Computed values

As1 Cu3 S4 in No. 121; r2SCANh; calculated bandgap: 0.80 eV [expt.: band gap = 1.2 eV]
In1 Ni2 Si4 Y4 in No. 12; r2SCAN+rVV10; magnetization M: 0.00 μB/atom
N4 Sc1 Zr3 in No. 221; r2SCAN; average volume per atom: 11.9 Å^3/atom
F5 Rb1 Th1 in No. 15; r2SCAN; D_calc: 5.54 g/cm3; ΔE vs. competing phases: 20 meV/atom; cohesive energy per atom: 5.64 eV/atom
As2 O6 Sr1 in No. 162; r2SCAN+rVV10; modulus of rigidity: 67 GPa; tensile modulus: 172 GPa
Cu1 Ge1 P1 S1(0001) slab in No. 160; r2SCAN; γ_surf: 0.54 J/m2
ZnBe2S3 in Fdd2; r2SCAN+rVV10; D_calc: 3.13 g/cm3; ΔE vs. competing phases: 17 meV/atom; cohesive energy per atom: 4.25 eV/atom
Ag1 Cu1 Ge1 Te4 Zn1 in No. 82; HSE06; calculated bandgap: 0.42 eV
Mg1 O4 Ti2(0 2 3) slab in No. 63; r2SCAN+rVV10; workfunction: 3.40 eV
Al2 Ba1 S2 Se2(0 1 1) slab in No. 66; r2SCAN+rVV10; ionisation energy: 6.30 eV
Pd3 Sr1 Zn2(11-20) slab in No. 191; r2SCAN; γ_surf: 1.25 J/m2
MnV4O12 in C2; Boltzmann equation in the hybrid HSE06; relative coherence contribution to the lattice thermal conductivity at room temperature (BTE, HSE06): 22.01 %; mean relative phonon linewidth at room temperature (BTE, HSE06): 2.97 %
Ag3SbS4 in Pmn21; r2SCAN+rVV10; magnetization M: 0.00 μB/atom
orthorhombic silicon diarsenide; HSE06; calculated bandgap: 1.48 eV
Ga2 La1 Mg3 in No. 65; r2SCAN; formation energy: -0.30 eV/atom
BiAlTeO6 in P312; r2SCAN; lattice thermal conductivity along the most conductive direction at room temperature (BTE, r2SCAN): 7.34 W m⁻¹ K⁻¹